Compound; Symmetry; experimental value; Theory; Mean atomic volume [Å3/atom]
BaAg2GaAl; Imm2; -; r²SCAN; 23.6
Rb2AgLuF6; Fm-3m; -; r²SCAN; 18.4
RuPu3Rb2O12; P2; -; r²SCAN; 17.5
Cu3V4Hf2C3; C2/c; -; r²SCAN; 12.2
Rh2KO4; Pm; -; r²SCAN; 14.4
GaMnCrN; P-3m1; -; r²SCAN; 11.7
PdNi2Sc3; P4/mmm; -; r²SCAN; 16.3
Hf4C2BiSe; P-6m2; -; r²SCAN; 17.0
Ga3Zn4AuBa2; P-4m2; -; r²SCAN; 22.1
Tb3CeRb3Se8; R-3m; -; r²SCAN+rVV10; 32.3
Rb2ZnNp3O12; C2/m; -; r²SCAN+U; 17.3
Pb2Cs2Cl5F; Amm2; -; r²SCAN+rVV10; 31.9
CeCsP2S6; P2_1/c; volume = 26.08 Å³/atom (298 K, diffraction); r²SCAN+rVV10; 25.9
Ca2Mn2O2SeS; Cm; -; r²SCAN; 18.8
Os2La10Br15; P-1; -; r²SCAN+rVV10; 35.5
NiCaSb; I4_1md; -; r²SCAN; 22.6